DFT results

HISS gives chalcopyrite-type ZnSnSb₂ (-1.5% uniaxial strain along [100]) an average volume per atom of 30.9 A^3/atom.
DFT-PBEsol gives ScGaV₂O₈ in P-1 an average volume per atom of 10.1 A^3/atom.
PET-OMAD-S+D3(BJ) (machine-learned potential) gives AlGa₃S₄I₄ in Cm (remark: doubtful: it relaxed to a cell whose proportions differ from the given one's by over 8%) an average volume per atom of 26.2 A^3/atom.
DFT (LDA) predicts that Pd₅PbAs in P4/mmm (-2.4% biaxial strain in the (001) plane) has an average volume per atom of 15.7 A^3/atom.
DFT-PBEsol predicts that Sn4SSe2Te in R3m has an average volume per atom of 26.7 A^3/atom.
r2SCAN+D3(BJ) gives HfO3 in Cmcm (-0.5% biaxial strain in the (010) plane) an average volume per atom of 11.5 A^3/atom.
DFT-PBEsol predicts that SrCaTi₂N₄ in P4mm has an average volume per atom of 13.7 A^3/atom.
PET-OMat-S (machine-learned potential) predicts that Ca5MgSe6 in P-62m has an average volume per atom of 31.1 A^3/atom.
DFT-PBEsol gives MgCdHgS₃ in C222₁ an average volume per atom of 24.2 A^3/atom.
When S2As2O9 (P21/c) at ambient pressure is measured, the volume is 14.13 Å³/atom (diffraction). HSE06+D3(BJ) predicts that S₂As₂O₉ in P2₁/c (at 1 GPa) has an average volume per atom of 13.1 A^3/atom.
DFT-r2SCAN gives Fe₇Sn in I4/mmm an average volume per atom of 12.8 A^3/atom.
As measured, C7H9N (Fdd2) at ambient pressure has a volume of 9.48 Å³/atom (120 K, diffraction). r2SCAN+D3(BJ) predicts that C₇H₉N in Fdd2 (at 1 GPa) has an average volume per atom of 8.3 A^3/atom.